{"compound": "Nb₄S₃Se₅", "space_group": "No. 156", "method": "rVV10", "DOS within ~0.4 eV of E_F [states/eV per atom]": 0.747}
{"compound": "Sr₅CaAg₄Zn₂", "space_group": "No. 12", "system": "under 4 GPa", "method": "DFT (PBEsol)", "DOS within ~0.4 eV of E_F [states/eV per atom]": 0.694}
{"compound": "Pt₂AlGaGe₂", "space_group": "No. 115", "method": "hybrid DFT (HSE06)", "remark": "doubtful", "DOS within ~0.4 eV of E_F [states/eV per atom]": 0.310}
{"compound": "In₂SnPb", "space_group": "No. 22", "method": "DFT (PBEsol)", "DOS within ~0.4 eV of E_F [states/eV per atom]": 0.494, "formation energy referenced to the I41/amd phases of InSn and InPb [meV/atom]": 4.344}
{"compound": "WRu₃Al₂", "space_group": "No. 123", "method": "hybrid DFT (HSE06)", "DOS within ~0.4 eV of E_F [states/eV per atom]": 0.313}
{"compound": "eta-manganese(II) nitride", "measured": "ordered moment 3.4 μB (for Mn, 11 K, neutron powder diffraction)", "method": "DFT (r2SCAN)", "DOS within ~0.4 eV of E_F [states/eV per atom]": 0.306, "maximum local spin moment [Bohr magnetons]": 3.538}
{"compound": "TiTaSe", "space_group": "No. 129", "method": "BEEF-vdW", "DOS within ~0.4 eV of E_F [states/eV per atom]": 0.634}
{"compound": "Y₃Au₃Ag₃Al₂Ga", "space_group": "No. 44", "method": "TM", "DOS within ~0.4 eV of E_F [states/eV per atom]": 0.379}
{"compound": "V₆Mo₃MnCr₂", "space_group": "No. 65", "method": "LDA (VWN)", "DOS within ~0.4 eV of E_F [states/eV per atom]": 0.759}
{"compound": "D1a MoNi₄", "method": "optB88-vdW", "DOS within ~0.4 eV of E_F [states/eV per atom]": 1.094}
{"compound": "TiNbSi4", "space_group": "P-1", "method": "DFT (r2SCAN)", "DOS within ~0.4 eV of E_F [states/eV per atom]": 0.393, "highest Γ-point phonon frequency of the simulation cell [cm⁻¹]": 460.6, "formation energy referenced to the Cmcm phases of NbSi₂ and TiSi₂ [meV/atom]": 5.383}
{"compound": "Zr₂TaRu₆Al₃", "space_group": "No. 65", "method": "mBEEF", "DOS within ~0.4 eV of E_F [states/eV per atom]": 0.383}
{"compound": "Cs₂PbClI₄Br", "space_group": "No. 107", "method": "DFT (PBEsol)", "DOS within ~0.4 eV of E_F [states/eV per atom]": 0.396, "highest Γ-point phonon frequency of the simulation cell [cm⁻¹]": 203.3}
{"compound": "ZrTiZn₁₀", "space_group": "No. 12", "method": "DFT (LDA)", "DOS within ~0.4 eV of E_F [states/eV per atom]": 0.428}
{"compound": "ZrMoSi₄C₆", "space_group": "No. 25", "method": "DFT (r2SCAN)", "DOS within ~0.4 eV of E_F [states/eV per atom]": 0.185}
{"compound": "WMoSi₄C₆", "space_group": "No. 156", "method": "hybrid DFT (HSE06)", "DOS within ~0.4 eV of E_F [states/eV per atom]": 0.204}